Computed values

* tetragonal CuW (P4/mmm, No. 123): DFT-LDA volume 13 Å³/atom
* monoclinic RbScV₂O₇ (P2/c, No. 13): PBE+U formation energy -2.7 eV/atom
* cubic NaLaAlTaO₆ (F-43m, No. 216), cell parameters taken from NaLaFeTaO₆: DFT (PBEsol) mean distance to the nearest neighbour 2.052 Å, mean distance from the Al site to its 6 nearest neighbours 1.876 Å
* TaWC (P3m1): DFT (PBEsol) elastic Debye temperature 460.3 K
* hexagonal aluminium nitride (P6₃mc, No. 186), cell parameters taken from NbN: DFT (r2SCAN) calculated smallest direct gap 2.608 eV; vs lab value: AlN (F-43m): smallest direct gap = 5.93 eV (film, spectroscopic ellipsometry)
* orthorhombic MgCoO₂ (Pmn2₁, No. 31): DFT (PBE) (remark: not the ground state) formation energy -1.6 eV/atom
* tetragonal KCdSb (P4/nmm, No. 129), uniaxially strained by +1.5% along [110], zero transverse strain: DFT (r2SCAN) energy relative to the unstrained cell 0.981 meV/atom, uniaxial stress, positive in tension 0.602 GPa
* demicheleite-(Cl) (BiSCl) (Pnma): r²SCAN+D3(BJ) volume 26 Å³/atom; vs lab value: volume = 25.79 Å³/atom (diffraction)
* trigonal Ge₂Au₂Te₅ (P-3m1, No. 164), P-3m1 chemical order, 0% hetero-pairs: PET-MAD-S 1.6 (machine-learned potential) formation energy 0.0 eV/atom
* orthorhombic Mg₂AsO₅ (Pnnm, No. 58), -1% [010] uniaxial strain: DFT (PBEsol) (remark: doubtful) density of states within about 0.4 eV of the Fermi level 0.481 states/eV per atom
* cubic elemental silver (Fm-3m, No. 225): DFT-LDA elastic constant C44 61.64 GPa, Poisson's ratio (Hill average) 0.372, longitudinal speed of sound in a polycrystal 4.053 km/s, transverse speed of sound in a polycrystal 1.831 km/s, elastic Debye temperature 242.9 K; vs lab value: C44 = 46.1 GPa (A1, single crystal, 298 K, adiabatic), Poisson's ratio = 0.37 (fcc, 298 K), longitudinal speed of sound = 3704 m/s (isotropic, derived from tabulated elastic moduli), transverse speed of sound = 1.59 km/s (293 K, isotropic solid), Debye temperature = 225 K (bulk)
* orthorhombic CaSrHf₂O₆ (Amm2, No. 38): MACE-MPA-0 (machine-learned potential) lowest optical phonon at the zone centre (negative if imaginary) -81.45 cm⁻¹
* cubic SrCaZr₂O₆ (Fm-3m, No. 225): DFT (PBEsol) mean electron effective mass 0.49 m_e
* MoSnS4 (P-6m2): DFT-LDA formation energy -0.6 eV/atom
* Heusler FeCo₂Si, under biaxial strain of -1% in the (001) plane: DFT (PBEsol) density of states within about 0.2 eV of the Fermi level 0.890 states/eV per atom, mean Fermi velocity 2.619 10⁵ m/s, spin polarisation near the Fermi level -57.74 %, largest spin moment on one atom 2.662 μB, energy relative to the unstrained cell 1.031 meV/atom, mean in-plane stress, positive in tension -1.047 GPa; vs lab value: unstrained FeCo2Si (L2_1 full Heusler, Fm-3m): ordered moment = 2.6 μB (for Fe, 300 K, XMCD at L2)
* trigonal titania (P3₂21, No. 154), under biaxial strain of -0.8% in the (0001) plane: DFT (PBEsol) (remark: without LO-TO splitting) highest zone-center phonon frequency 980 cm-1; vs lab value: unstrained TiO2 (rutile, P42/mnm): highest zone-centre phonon = 826 cm⁻¹ (Raman)
* OsAgS3 (R3c), +2% biaxial strain in the (0001) plane, other dimensions held: DFT (PBE) density of states within about 0.2 eV of the Fermi level 0.752 states/eV per atom, energy relative to the unstrained cell 11.33 meV/atom, mean in-plane stress, positive in tension 4.753 GPa
* rhombohedral GaAlO₃ (R3c, No. 161), -3% [0001] uniaxial strain: SCAN calculated band gap 4.3 eV; vs lab value: GaAlO3 (alloy, R-3c): band gap = 6.45 eV (film, XPS energy-loss onset)
* GeSi3C3Sn (Pm), at 5 GPa: DFT (r2SCAN) calculated band gap 0.0 eV
* GeSi11 (C2): SCAN hole mass (harmonic mean over directions) 0.220 m_e
* monoclinic InGaScAlO₆ (Cm, No. 8): hybrid DFT (HSE06) calculated band gap 4.3 eV
* tetragonal In₄PSb₃ (P-4m2, No. 115): WC elastic constant C44 28.32 GPa, Poisson's ratio (Hill average) 0.297, Vickers hardness (empirical estimate) 3.351 GPa, longitudinal speed of sound in a polycrystal 3.749 km/s, transverse speed of sound in a polycrystal 2.015 km/s, elastic Debye temperature 209.9 K
* rhombohedral ScInN₂ (R-3m, No. 166), under biaxial strain of -1% in the (10-10) plane: MACE-MPA-0 (machine-learned potential) (remark: without LO-TO splitting) highest zone-center phonon frequency 505 cm-1
* tetragonal WFeCu₂Sb₂ (P4mm, No. 99), +4.5% [110] uniaxial strain: DFT (PBE) largest spin moment on one atom 1.944 μB